Simulation summary

Crystal	Space group	System	Functional	Result	lab value
Hf4ZrN4	I4/m, tetragonal	-	optB88-vdW	formation energy -1.89 eV/atom	-
MgPb4SSe4	I4/m, tetragonal	at p = 1.5 GPa	HSE06	change in volume -2.729 %	-
alpha-triphosphorus pentanitride	C2/c, monoclinic	-	PET-MAD-S 1.6 (machine-learned potential)	volume 12.3 Å³/atom	P3N5 (Imm2): volume = 9.25 Å³/atom (diffraction)
PbCd3S4	Pm, monoclinic	ε_biax = +1.5% in the (001) plane	r2SCAN	hole mass (harmonic mean over directions) 0.889 m_e; energy relative to the unstrained cell 2.297 meV/atom; mean in-plane stress, positive in tension 0.966 GPa	-
B2 NbRu	Pm-3m, cubic	-	rSCAN	volume 15.7 Å³/atom	volume = 16.14 Å³/atom (diffraction)
disilicon dinitride oxide (Si2N2O)	Cmc21, orthorhombic	shear strain of +3.6% between the [100] and [010] directions	HSE06+BSE	refractive index at 589 nm with excitons 1.882	unstrained Si2N2O (sinoite, Cmc21): refractive index = 1.855 (at 589 nm, middle principal value)
Hf2In2C	R-3m, rhombohedral	+3% biaxial (0001) strain at constant perpendicular cell length	PBEsol	density of states within about 0.2 eV of the Fermi level 0.377 states/eV per atom; energy relative to the unstrained cell 27.48 meV/atom; mean in-plane stress, positive in tension 7.238 GPa	-
C16H4Br4N4	P-1, triclinic	-	LDA	theoretical band gap 1.53 eV	-